DFT results

Task: estimate the BLYP result for cubic TiGeO4 [F-43m, cubic].
Answer: lowest zone-center optical phonon frequency (negative if imaginary) -78.98 cm⁻¹

Task: estimate the DFT (LDA) result for W3MoTe8 [P-6m2] (remark: doubtful: it includes the strain energy of another functional's geometry).
Answer: formation energy -0.14 eV per atom

Task: estimate the PBEsol+D3(BJ) result for KMgP [P4/nmm].
Answer: lowest zone-center optical phonon frequency (negative if imaginary) 117.3 cm⁻¹

Q: What does DFT-PBE give for ZnSnO3 [C2/m] (+0.75% shear strain between [100] and [010])?
A: The total energy per atom referenced to zero strain is 0.143 meV/atom and the shearing stress is 0.479 GPa.

Task: estimate the DFT-r2SCAN result for macedonite (lead(II) titanate) (at 4 GPa).
Answer: ΔV/V_0 -6.098 %

Q: What does r2SCAN+D3(BJ) give for hexagonal LiBeSb [P63/mmc, hexagonal]?
A: The theoretical VBM–CBM gap is 1.25 eV.

Task: estimate the PET-OMat-S (machine-learned potential) result for trigonal AuGaTe2 [P-3m1, trigonal].
Answer: lowest zone-center optical phonon frequency (negative if imaginary) 50.63 cm⁻¹

Q: What does PET-OMat-S (machine-learned potential) give for tetragonal BaPbO2S [P4/mmm, tetragonal] (at 3 GPa)?
A: The V/N is 19.8 Å3/atom.

Task: estimate the PBE+D3 result for cubic SbO2 (antimony dioxide) [Fm-3m, cubic].
Answer: formation energy -1.06 eV per atom
As measured, Sb2O4 (orthorhombic, Pna21) has a formation enthalpy of -214 kcal/mol (298 K).

Task: estimate the DFT-PBEsol result for monoclinic InAlSe3 [C2/m, monoclinic] (+3% uniaxial strain along [100]).
Answer: total energy per atom referenced to zero strain 2.420 meV/atom and uniaxial stress σ (positive in tension) 1.108 GPa

Task: estimate the AM05 result for hexagonal LiCaP [P-62m, hexagonal] (+2% biaxial strain in the (0001) plane).
Answer: theoretical lowest direct bandgap 1.310 eV

Q: What does WC give for a sheet of MoSSe (remark: doubtful)?
A: The CBM depth below vacuum is 3.65 eV.

Q: What does PET-OMat-S (machine-learned potential) give for monoclinic ZrTi3O8 [Cm, monoclinic]?
A: The V/N is 13.0 Å3/atom.

Task: estimate the PBE+D3(BJ) result for Mg2Pb [Fm-3m].
Answer: V/N 26.2 Å3/atom
Measurements on Mg2Pb (Fm-3m) find a volume of 26.38 Å³/atom (293 K, diffraction).

Q: What does Tersoff (force field) give for SiGe3 [P-6m2] (remark: without LO-TO splitting)?
A: The maximum zone-center phonon frequency (no LO-TO splitting) is 498 cm⁻¹.

Task: estimate the DFT-r2SCAN result for monoclinic In3Na5O4 [Cm, monoclinic] (remark: doubtful: it includes the strain energy of another functional's geometry).
Answer: formation energy -1.02 eV per atom